Computed values

Q: What does PBEsol give for monoclinic Pt5Ge (space group C2/m)?
A: The ΔEf is -0.21 eV/atom.

Task: estimate the PBEsol result for monoclinic SnBi2As2S7 (space group Cm).
Answer: ΔEf -0.27 eV/atom

Task: estimate the r²SCAN result for cubic Lu4SeS3 (space group Pm-3m).
Answer: ΔEf -2.00 eV/atom

Q: What does MS2 give for rhombohedral Al5B2N7 (space group R3m) (remark: doubtful: it includes the strain energy of another functional's geometry)?
A: The ΔEf is -1.22 eV/atom.

Task: estimate the r²SCAN+SOC result for rhombohedral CuGePSe (space group R3m) (remark: doubtful: it includes the strain energy of another functional's geometry).
Answer: ΔEf -0.20 eV/atom

Q: What does rVV10 give for a 2D sheet of monoclinic VPtSSe3 (space group Cm) (1 monolayer)?
A: The ΔEf is -0.40 eV/atom.

Task: estimate the MS-PBEl result for triclinic Sn4RuP4 (space group P1) (remark: doubtful: it includes the strain energy of another functional's geometry).
Answer: ΔEf -0.12 eV/atom

Task: estimate the r²SCAN result for rutile-type RuO2.
Answer: ΔEf -1.18 eV/atom
Experiment gives RuO2 (P42/mnm) a formation enthalpy of -305.1 kJ/mol (298 K, Kubaschewski thermochemical tables).

Q: What does PET-OMat-S (machine-learned potential) give for MoCo2Ni (space group I-4m2)?
A: The ΔEf is -0.01 eV/atom.

Task: estimate the r²SCAN result for triclinic Cu3AgGe2S6 (space group P1).
Answer: ΔEf -0.38 eV/atom

Task: estimate the vdW-DF3-opt2 result for orthorhombic Ba2SrS3 (space group Immm) (remark: doubtful: it includes the strain energy of another functional's geometry).
Answer: ΔEf -2.30 eV/atom

Q: What does HSE06 give for YPtNi (space group P-62m) (remark: doubtful: it includes the strain energy of another functional's geometry)?
A: The ΔEf is -0.86 eV/atom.

Q: What does r²SCAN give for monoclinic NbV2Ga2 (space group C2/m)?
A: The ΔEf is -0.25 eV/atom.

Task: estimate the r²SCAN result for ZrAgAl (space group P-62m).
Answer: ΔEf -0.27 eV/atom

Task: estimate the PET-MAD-S 1.6 (machine-learned potential) result for orthorhombic Cu2Te (space group Cmcm) (remark: doubtful: it includes the strain energy of another functional's geometry).
Answer: ΔEf 0.00 eV/atom
In the lab, Cu2Te (phase not stated) shows a formation enthalpy of -10 kcal/mol (298 K).

Q: What does PBEsol give for rhombohedral HgIn4P4S (space group R3m)?
A: The ΔEf is -0.22 eV/atom.